Computed values

crystal & symmetry & case & functional & remark & result & observed \\
\hline
ordered Sn$_{0.2}$Si$_{0.3}$Ge$_{0.5}$ & No. 160 & (11$\bar{2}$0) plane strained biaxially by -2.25%, remaining dimensions unchanged & PET-OMat-S (machine-learned potential) & - & strain energy E$_s$ 11.79 meV/atom; avg. in-plane stress (+ = tension) -3.532 GPa & - \\
cubic BaTiO$_3$ & - & biaxially strained by -1.5% in the (110) plane & PBEsol & - & direction-averaged hole mass m$_h$ (harmonic mean) 1.109 m₀; strain energy E$_s$ 7.268 meV/atom; avg. in-plane stress (+ = tension) -6.159 GPa & - \\
MgZn4O5 & R3m & - & PBE & - & calculated direct band gap 1.107 eV & Zn0.8Mg0.2O (alloy, Fm-3m): smallest direct gap = 4.73 eV (film, abstract says band gap) \\
V$_2$PtNiSi$_4$ & No. 6 & - & PBE & - & mass density 6.965 g/cc; average nearest-neighbor distance 2.383 Å; lattice parameter a 5.586 Å; b 3.243 Å; lattice parameter c 6.159 Å; lattice angle β of the conventional cell 90.63 deg & - \\
4H-ZnS & P63mc & +2.4% biaxial strain in the (0001) plane & HSE06@PBE & - & calculated direct band gap 2.940 eV & unstrained ZnS (4H, P63mc): band gap = 3.85 eV \\
Mn$_2$NH & No. 166 & at the lattice parameters of Mn$_2$NF & PBEsol & - & electronic DOS in a window of about ±0.2 eV centered on the Fermi energy 0.715 states/eV per atom; mean magnitude of the group velocity on the Fermi surface 2.184 10⁵ m/s; spin polarization near E$_F$ 6.67 %; largest local magnetic moment (spin contribution) 3.012 Bohr magnetons & - \\
TaCoAl$_2$ & No. 69 & uniaxial strain ε = -0.8% along [010] & PBEsol & - & longest Al bond length in the first coordination shell 2.756 Å; average lateral strain 0.219 % & - \\
In$_4$Ga$_3$P$_5$As$_2$ & No. 160 & - & PW91 & - & ΔH$_f$ -0.29 eV per atom & - \\
YScAl$_2$N$_4$ & No. 69 & - & SevenNet-0 (machine-learned potential) & - & average volume per atom 11.0 Å3/atom & - \\
IrPtSi$_2$ & No. 11 & biaxially strained by +1.5% in the (010) plane & PBEsol & - & lattice parameter a 5.502 Å; b 3.498 Å; lattice parameter c 6.124 Å; mass density 12.49 g/cc; average nearest-neighbor distance 2.415 Å; shortest Pt nearest-neighbour distance 2.451 Å & - \\
BiNb$_2$SbS$_4$ & No. 164 & biaxially strained by +1% in the (0001) plane & PBE & - & strain energy E$_s$ 2.342 meV/atom; avg. in-plane stress (+ = tension) 1.882 GPa & - \\
orthorhombic perovskite LaScO$_3$ & - & biaxially strained by -2% in the (001) plane & PET-OMat-S (machine-learned potential) & - & average volume per atom 13.2 Å3/atom & unstrained LaScO3 (Pnma): volume = 13.31 Å³/atom (diffraction) \\
tetragonal BaO$_2$ & - & +2% strain along [100], no Poisson relaxation & PBEsol & - & electron effective mass m* 0.57 m₀ & - \\
ReMo3S8 & Pmm2, #25 & -1% equibiaxial strain in (010) & GFN1-xTB (tight binding) & doubtful: it relaxed to a cell whose proportions differ from the given one's by over 8% & electronic DOS in a window of about ±0.4 eV centered on the Fermi energy 0.264 states/eV per atom; strain energy E$_s$ 2.050 meV/atom; avg. in-plane stress (+ = tension) -1.838 GPa & - \\
β-Si$_3$N$_4$ & - & P63 before optimization & PBE & - & average volume per atom 10.6 Å3/atom & volume = 10.39 Å³/atom (200 K, diffraction) \\
Sn & Pm-3m & - & PBE & - & mean magnitude of the group velocity on the Fermi surface 13.02 10⁵ m/s & - \\
NiPd3 & Pm-3m & on the lattice of Al3Ni & LAK & doubtful & magnetic moment per atom 0.53 μ_B/atom & - \\
ZnNi$_2$O$_4$ & No. 227 & AFM stacking of FM (001) layers & AM05 & - & electronic DOS in a window of about ±0.4 eV centered on the Fermi energy 0.637 states/eV per atom; largest local magnetic moment (spin contribution) 0.679 Bohr magnetons & - \\
ordered MoS$_{0.25}$Se$_{1.75}$ & No. 156 & biaxially strained by -1% in the (0001) plane & r2SCAN+D3(BJ) & - & calculated direct band gap 1.115 eV & - \\
AsGaAl$_2$N$_4$ & No. 6 & - & PBEsol & - & mass density 4.597 g/cc; average nearest-neighbor distance 1.911 Å; lattice parameter a 5.429 Å; b 3.114 Å; lattice parameter c 5.472 Å; lattice angle β of the conventional cell 96.08 deg & - \\
VPtSSe$_3$ & No. 156 & - & PBE & doubtful: it includes the strain energy of another functional's geometry & ΔH$_f$ -0.52 eV per atom & - \\
SnCdSe$_2$ & No. 160 & - & LDA & - & average volume per atom 31.8 Å3/atom & - \\
WSeTe & - & nanosheet, +1% in-plane biaxial strain & PBEsol & without LO-TO splitting & ω$_{max}$(Γ) 280 cm^-1 & - \\
NbO$_2$ & No. 136 & at the lattice parameters of VO$_2$ & LDA & - & electronic DOS in a window of about ±0.2 eV centered on the Fermi energy 0.491 states/eV per atom & - \\
La5AgPb3 & P63/mcm & - & r2SCAN & - & average volume per atom 32.6 Å3/atom & - \\
LiH$_2$N & No. 138 & - & PBE+D3(BJ) & doubtful & direction-averaged hole mass m$_h$ (harmonic mean) 1.531 m₀ & - \\
Ba$_2$OTe & No. 166 & - & PBEsol & doubtful: it includes the strain energy of another functional's geometry & ΔH$_f$ -1.95 eV per atom & - \\
GaC$_2$N & No. 25 & - & PBEsol & - & average volume per atom 8.3 Å3/atom & - \\
Li2SbNbO6 & Amm2 & - & PBE & without LO-TO splitting & ω$_{max}$(Γ) 849 cm^-1 & - \\
In$_2$GaNAs$_2$ & No. 44 & - & PET-OMat-S (machine-learned potential) & without LO-TO splitting & ω$_{max}$(Γ) 471 cm^-1 & - \\
La$_2$PbHfO$_6$ & No. 148 & biaxially strained by +3% in the (0001) plane & HSE03 & - & calculated energy gap 3.24 eV & - \\
NiAu & No. 166 & (0001) plane strained biaxially by -3%, remaining dimensions unchanged & MACE-MPA-0 (machine-learned potential) & - & strain energy E$_s$ 32.43 meV/atom; avg. in-plane stress (+ = tension) -13.03 GPa & - \\